Computed values

Within DD-RSH-CAM, KGaGeS4 in I-4 is found to have a theoretical VBM–CBM gap of 4.8 eV.
tetragonal SnCu₂MgS₄ in #111 was studied in MS-PBEl, where its theoretical Eg^dir equals 0.330 eV. In experiments on SnCu2MgS4 (I-42m), the band gap is 1.6 eV.
Zr4CdSiC2 in P-6m2 was studied in HSE06 (remark: doubtful: it includes the strain energy of another functional's geometry), where its enthalpy of formation equals -0.8 eV atom⁻¹.
tetragonal Sn₂ZrHfSe₈ in #119 (lattice parameters set to HfZrSn₂S₈ values) was studied in r2SCAN, where its theoretical Eg^dir equals 1.396 eV.
Within r2SCAN, rhombohedral RhLaF₆ in #148 (remark: doubtful) is found to have a reciprocal of the direction-averaged inverse hole effective mass of 5.046 m_0.
PbHfO3 in C2/m was studied in r2SCAN, where its theoretical Eg^dir equals 3.235 eV. Experiment gives PbHfO3 (perovskite, Pbam) a band gap of 3.4 eV (optical measurement).
Within r2SCAN, L12 Ir₃Ta in #221 (under 4 GPa pressure) is found to have a lattice parameter a of 3.884 Å, a ρ of 21.47 g cm⁻³, a nearest-neighbor distance averaged over all atoms of 2.746 Å, a distance from iridium to the closest atom in its first coordination shell of 2.746 Å, a distance from iridium to the furthest atom in its first coordination sphere of 2.746 Å and a dilatation ΔV/V of -1.107 %. In experiments on Ir3Ta (Pm-3m) at ambient pressure, a = 3.889 Å (diffraction) and the density is 20.6 g/cm³ (approximate).
trigonal SnGa₂Ni₂ in #164 (-1.5% (0001) biaxial strain) was studied in r2SCAN, where its lattice parameter a equals 4.184 Å, its c equals 4.909 Å, its ρ equals 8.381 g cm⁻³, its nearest-neighbor distance averaged over all atoms equals 2.405 Å, its distance from nickel to the closest atom in its first coordination shell equals 2.375 Å and its distance from nickel to the furthest atom in its first coordination sphere equals 2.839 Å.